Computed values

Crystal, Symmetry, System, Functional, Remark, Result, observed
monoclinic TiS3, "P21/m, no. 11", -, HSE06, -, computed band gap 1.09 eV, "optical gap 1.07 eV (at an unstated temperature, from the photocurrent's spectrum, on interconnected ribbons)"
rhombohedral SbBiSeTe2, "R3m, no. 160", "nanosheet, layer number N = 1", PBE+D3(BJ), -, mean electron effective mass 0.10 m_e, -
Si2CGe, Cm, -, PBE, -, shortest distance between two atoms 1.916 Å, -
trigonal ZnI2O6, "P3, no. 143", "neutral iodine vacancy defect (site 2 of 2), supercell of 27 atoms", PBE+D3(BJ), -, net spin moment of the cell 1 μB; largest spin moment on one atom 0.094 μB, -
orthorhombic RuB2, -, "(100) facet, slab thickness = 4.3 Å", PET-OMAD-S (machine-learned potential), -, surface energy 2.91 J/m2, -
monoclinic Au4NiFe3, "P2/m, no. 10", -, LDA, -, density of states within about 0.4 eV of the Fermi level 0.947 states/eV per atom; spin polarisation near the Fermi level -57.47 %; largest spin moment on one atom 2.678 μB, -
hafnon (HfSiO4), -, "antimony substitutional on silicon, substituted fraction x = 1/8", r2SCAN, -, substitution energy 8.29 eV, -
HfZr2TiO8, I-4, "neutral Zr interstitial, 24-atom cell, from the pure elements", RPBE, doubtful: it includes the strain energy of another functional's geometry, formation energy 2.75 eV, -
hexagonal MoTaC2, "P-6m2, no. 187", "(11-20) facet, slab thickness = 4.4 Å", PBEsol, -, surface energy 3.38 J/m2, -
monoclinic SnTiW2S8, "C2/m, no. 12", -, LDA, -, computed band gap 0.00 eV, -
rhombohedral Ga2InScO6, "R3, no. 146", -, LDA, doubtful, hole mass (harmonic mean over directions) 1.874 m_e, -
tetragonal Cd2ZnCaO4, "P-42m, no. 111", -, HSEsol, -, computed band gap 2.12 eV, -